DFT results

r2SCAN meta-GGA run on NbCo5 (Cmmm), (100) surface, 5.3 Å film finished: work function = 4.36 eV
HISS run on Pd13Ni2 (P-1), (010) surface, 12.6 Å film finished: calculated band gap = 0.00 eV
HSE12s run on Ni4Co8Pd3Pt (No. 156) finished: net magnetic moment = 1.31 μB/atom
DFT-LDA run on Sc2Ir3Rh3B4 (No. 10), Ru substituting for Ir (site 1 of 2), 1 out of 6 (remark: doubtful: it includes the strain energy of another functional's geometry) finished: substitution energy = 0.18 eV
r2SCAN+D3(BJ)-ATM run on monoclinic lanthanum orthovanadate finished: formation energy = -3.29 eV/atom
HSE06+D3 run on strontium hydride iodide (No. 129), Br substituting for I, 12.5% Br-doped finished: calculated widest gap near the Fermi level = 4.400 eV, calculated gap between filled and empty levels = 4.400 eV
DFT-LDA run on LiAgHgSnS3Te (No. 1) (remark: doubtful: it includes the strain energy of another functional's geometry) finished: energy of mixing from Ag2HgSnS3Te and Li2HgSnS3Te in the Cm structure = -2.674 meV/atom
r2SCAN meta-GGA run on Cs2Te3 (No. 36), (110)-oriented surface, 13.7 Å thin film finished: electron affinity = 3.07 eV
DFT (PBEsol) run on YFe2GeP (No. 107) finished: density of states within about 0.4 eV of the Fermi level = 0.681 states/eV per atom
rev-vdW-DF2 run on Nb2WSi6 (No. 21), neutral antisite Nb on the W sublattice, 36-atom supercell, referenced to the pure elements (remark: doubtful: it includes the strain energy of another functional's geometry) finished: formation energy = -0.75 eV
HSE06 hybrid DFT run on copper diselenide (No. 194), (11-20)-oriented surface, 9.5 Å thin film finished: work function = 5.43 eV
HSE03 run on CoNbGe2 (P4/nmm), (100) surface, 12.9 Å film (remark: doubtful: it includes the strain energy of another functional's geometry) finished: surface energy = 2.01 J/m2
DFT (PBEsol) run on Hf3Ti2Pt3 (P63/mcm), neutral B interstitial, 32-atom cell, from the pure elements finished: formation energy = -0.62 eV
r2SCAN meta-GGA run on SnGe3 (No. 5), (100)-oriented surface, 4.2 Å film with H-terminated surfaces finished: distance between the film's outermost nuclei other than H = 2.175 Å, shortest distance between two atoms other than H = 2.428 Å
r2SCAN meta-GGA run on Nb2Ni (I4/mcm), (100) surface, 6.2 Å film finished: calculated band gap = 0.00 eV
DFT-LDA run on Ni2GaSi (No. 123), Co substituting for Ni, 1 out of 16 finished: density of states within about 0.4 eV of the Fermi level = 0.303 states/eV per atom
HISS run on In2GaAlTe4 (No. 121), (100)-oriented surface, 8.3 Å thin film finished: calculated band gap = 0.91 eV
r2SCAN meta-GGA run on Mg15Mn (No. 187), neutral Mg monovacancy (site 3 of 5), supercell of 48 atoms finished: density of states within about 0.4 eV of the Fermi level = 0.379 states/eV per atom, spin polarisation near the Fermi level = -13.66 %, net spin moment of the cell = 12.37 μB, largest spin moment on one atom = 4.116 μB
DD-PBE0 run on B1 strontium monoxide, Hf substituting for Sr, 1 out of 16 (remark: doubtful: the moment doesn't fit the electron count, so bands are partly filled on this k-mesh) finished: calculated gap between filled and empty levels = 0.000 eV, net spin moment of the cell = 1 μB, largest spin moment on one atom = 0.053 μB
v2-sregTM run on CaRuIrSi2 (No. 119), (100)-oriented surface, 4.1 Å thin film finished: density of states within about 0.2 eV of the Fermi level = 0.665 states/eV per atom
r2SCAN meta-GGA run on AgCu2GaS4 (No. 31), neutral antisite Ag on the Ga sublattice, supercell of 32 atoms finished: density of states within about 0.4 eV of the Fermi level = 0.666 states/eV per atom
AM05 run on TiNbMo2 (P4/mmm), Ag substituting for Mo, 1 in 16 (remark: doubtful: it includes the strain energy of another functional's geometry) finished: substitution energy = 0.39 eV
SG4 run on Hg3HfS2Cl6 (No. 14), I substituting for Cl (site 2 of 3), 1 out of 24 finished: calculated widest gap near the Fermi level = 2.405 eV, calculated gap between filled and empty levels = 2.405 eV
r2SCAN meta-GGA run on L12 TiCo3 (Pm-3m) (remark: doubtful) finished: lattice constant a = 3.586 Å, density = 8.094 g/cm³, mean distance to the nearest neighbour = 2.535 Å, mean distance from Co to its 12 nearest neighbours = 2.535 Å; vs experimental value: a = 3.612 Å (295 K)
DFT (PBEsol) run on InGa5Al2N8 (P3m1), neutral Al interstitial, 48-atom cell finished: calculated widest gap near the Fermi level = 0.612 eV, calculated gap between filled and empty levels = 0.000 eV
r2SCAN meta-GGA run on HfPd4Zn5 (No. 123), (101)-oriented surface, 9.1 Å thin film finished: surface energy = 1.69 J/m2
r2SCAN meta-GGA run on Y5SbSe4 (No. 12), Br substituting for Se (site 2 of 2), 1 out of 20 (remark: doubtful) finished: substitution energy = 1.75 eV
HSE06 hybrid DFT run on K2NaYI6 (No. 146), Br substituting for I (site 2 of 2), 1 out of 18 finished: lattice constant a = 8.446 Å, lattice constant c = 21.37 Å, mean distance from the doped site to its 4 nearest neighbours = 3.178 Å, change in volume per atom = -1.139 %
HSE06 hybrid DFT run on Lu4Zr3O12 (No. 1) finished: calculated widest gap near the Fermi level = 6.007 eV, calculated gap between filled and empty levels = 6.007 eV
PBEsol+DMFT run on WC-type molybdenum mononitride finished: largest lasting moment of a d shell in the paramagnet = 0.083 μB, largest instantaneous moment of a d shell = 1.697 μB
r2SCAN meta-GGA run on orthorhombic calcium zirconium trioxide finished: mean electron effective mass = 0.85 m_e
HSE06 hybrid DFT run on In2CS (P-4m2) finished: shear modulus (Hill average) = 40.87 GPa, Young's modulus (Hill average) = 106.3 GPa, elastic constant C11 = 167.1 GPa, elastic constant C12 = 29.76 GPa, elastic constant C13 = 67.82 GPa, elastic constant C33 = 132.9 GPa